Q: What does HSE06@PBE give for KNa2AuO2 (No. 44)?
A: The calculated energy band gap is 1.81 eV.

Task: estimate the PBEsol result for Hg8STe7 (Pmmm) (on the lattice of Sn8STe7).
Answer: calculated energy band gap 0.00 eV

Q: What does HSE06@PBE give for wurtzite InP (No. 186)?
A: The calculated energy band gap is 1.16 eV.
Measurements on InP (P63mc) find a band gap of 1.42 eV (nanostructure, 300 K, photoluminescence).

Task: estimate the mBJ result for YAlN2 (No. 115).
Answer: calculated energy band gap 2.13 eV

Task: estimate the PBE0@PBE result for zinc blende GaN.
Answer: calculated energy band gap 3.88 eV
Experiment gives it a band gap of 3.24 eV (zincblende, 300 K, direct).

Task: estimate the PBE result for VMoSe4 (No. 187) (at a pressure of 6 GPa).
Answer: calculated energy band gap 0.00 eV

Task: estimate the MS2 result for GaB2AsSb2 (No. 156).
Answer: calculated energy band gap 0.00 eV

Q: What does HSE06@PBE give for trigonal Se (under uniaxial strain of +2% in the [11-20] direction, other dimensions fixed)?
A: The calculated energy band gap is 1.56 eV.
Measurements on unstrained Se (hexagonal selenium, P3121) find a band gap of 1.8 eV (quoted experimental value).